Simulation summary

DFT (PBE) gives K3NaCr2O8 (P-3m1) ([0001] axis strained uniaxially by -1%) (remark: without LO-TO splitting) a highest phonon wavenumber at q = 0 (without LO–TO splitting) of 963 cm^-1. When unstrained K3NaCr2O8 (P-3m1) is measured, the highest zone-centre phonon is 943.5 cm⁻¹ (powder, 297 K, infrared absorption). LDA (VWN) predicts that CdCl2-type nickel dichloride ((0001) biaxial strain, ε = -1%) has a magnetic moment of 0.67 μB/atom. DFT (r2SCAN) predicts that Cd5S4Se (Cm) has a cell parameter a of 13.92 Å, a b-axis lattice constant of 4.197 Å, a c-axis lattice parameter of 10.28 Å, a density of 4.893 g/cm³, a ⟨d_NN⟩ of 2.557 Å and a β (conventional cell) of 119.6 °. HSE06@PBE predicts that Si2GeO6 (C222) (-2% biaxial strain in the (001) plane) has a calculated minimum direct band gap of 6.665 eV.